[PBEsol+D3(BJ)] ZB GaAs(110) surface, thickness t = 10.1 Å: electron affinity = 4.12 eV [expt.: electron affinity = 4.07 eV (single crystal, (110) face, photoelectric threshold minus gap)]
[DFT-HSE06] SiGe3H, sheet, with F for the outermost H: electron affinity = 6.64 eV
[DFT-PBEsol] GeCrTe₃, aluminum replacing chromium (AlCr) in a sheet, 1 out of 6 (remark: doubtful): electron affinity = 4.60 eV
[DFT-r2SCAN] beta-GaS, two-dimensional (2D) nanosheet, 2L: electron affinity = 3.84 eV
[DFT-PBEsol] MgCdSe2 (space group R3m), (11-20) surface, 8.5 Å film: electron affinity = 4.08 eV
[HSE06@PBE] InS (space group P63/mmc), sheet, 1 layer: electron affinity = 4.28 eV
[revPBE] AlSc₂N₃(001) surface (space group Immm, No. 71), thickness t = 18.5 Å: electron affinity = 2.09 eV
[DFT-PBE] InAlN2 (space group Pmc21), (010) surface, 17.4 Å film: electron affinity = 4.18 eV
[PBE+D3(BJ)] 1T-HfSe₂, two-dimensional (2D) nanosheet, 4L: electron affinity = 5.08 eV
[r2SCAN+D3(BJ)] GaSe (space group P-6m2), sheet, 2 layers: electron affinity = 3.74 eV [expt.: GaSe (phase not stated): electron affinity = 3.35 eV]
[DFT-r2SCAN] alpha-GeSe, two-dimensional (2D) nanosheet, 4L: electron affinity = 3.70 eV [expt.: GeSe (Pnma): electron affinity = 4.27 eV (ionisation energy less the band gap)]
[DFT-PBE] wurtzite ZnSe(101̄0) surface, thickness t = 7.0 Å: electron affinity = 3.90 eV [expt.: ZnSe (cubic, F-43m): electron affinity = 4.09 eV]
[rSCAN] antifluorite Mg₂Ge(111) surface (space group Fm3̄m, No. 225), thickness t = 14.8 Å: electron affinity = 2.73 eV
[DFT-PBEsol] ScIn₂AlN₄, (010)-oriented film, approximately 8 Å thick, indexed in the ordered unit cell, with As on the outermost N sites: electron affinity = 4.47 eV
[DFT-PBEsol] MgO (space group Fm-3m), (110) surface, 7.4 Å film: electron affinity = 2.72 eV [expt.: MgO (Fm-3m): electron affinity = 1 eV]
[HSE06@PBE] KSbSe2 (space group P2/c), (001) surface, 6.3 Å film: electron affinity = 3.61 eV